First-principles data

* ScNi2TaO6 in R3: PBEsol+U calculated direct band gap 3.744 eV
* Li2SiS2Se in Imm2: TASK calculated direct band gap 3.148 eV
* Pb3Hg5S7Se in P3m1: HSE06 calculated direct band gap 0.642 eV
* Mg2ZrPbO6 in R3, +1% (0001) biaxial strain: HSE06 calculated direct band gap 4.063 eV, orientationally averaged effective hole mass (harmonic average) 2.081 m0, strain energy 2.188 meV per atom, mean in-plane stress σ_∥ (positive = tensile) 3.259 GPa
* PbSnSe2 in P21/m, on the lattice of PbSnS2: GW (G0W0 from HSE06) calculated direct band gap 0.463 eV
* BaHfSe3 in Amm2: HSE06 calculated direct band gap 1.361 eV, median optical transition energy E_med 4.170 eV
* Mg2HgZn2Se5 in I-4m2: HSE06 calculated direct band gap 1.903 eV
* MgCdZn4O6 in P3: evGW@r²SCAN calculated direct band gap 3.293 eV
* silver aluminum sulfide in P3m1, strained +1.5% in shear between [1-100] and [0001]: r2SCAN calculated direct band gap 2.382 eV; vs experiment: unstrained AgAlS2 (I-42d): band gap 3.13 eV (single crystal, room-temperature gap)
* KAuCdSe2 in P2/c: HSE06 calculated direct band gap 3.037 eV
* RbCuMgS2 in Cmme: r2SCAN calculated direct band gap 2.606 eV
* CdI2-type hafnium disulfide: LDA calculated direct band gap 1.564 eV
* SiSSe in P21/c: LC-ωPBE calculated direct band gap 8.943 eV, median optical transition energy E_med 13.02 eV
* Ba2CaF6 in I4/mmm: vdW-DF2 calculated direct band gap 6.008 eV
* Pb2SnZnS4 in Pm, at 4 GPa: HSE06 calculated direct band gap 1.945 eV, orientationally averaged effective hole mass (harmonic average) 0.429 m0
* MgZn5S4Te2 in R3: LDA calculated direct band gap 1.480 eV
* HfW2Se8 in P-3m1: r²SCAN+rVV10 calculated direct band gap 0.695 eV
* Lu6TeO12 in R-3: HSE06 calculated direct band gap 4.731 eV
* B2AsBi in R3m: HSE06 calculated direct band gap 0.845 eV
* Cd2Hg4S3Se3 in P3m1, +1.2% (0001) biaxial strain: HSE06 calculated direct band gap 0.376 eV
* Sr2Nb2O7 in Cmc21, -3% uniaxial strain along [100]: TM calculated direct band gap 3.388 eV; vs experiment: unstrained Sr2Nb2O7 (layered perovskite, Cmc21): band gap 3.9 eV
* calcium indate in I4/mmm: DSH calculated direct band gap 2.993 eV; vs experiment: CaIn2O4 (Pnma): band gap 3.2 eV (powder, approximate, RuO2-loaded photocatalyst)
* BaB2O3F2 in P31m, lattice fixed to that of PbB2O3F2: M05 calculated direct band gap 11.03 eV
* NaBe4As3 in P4/mmm: PBE0-1/3 calculated direct band gap 2.769 eV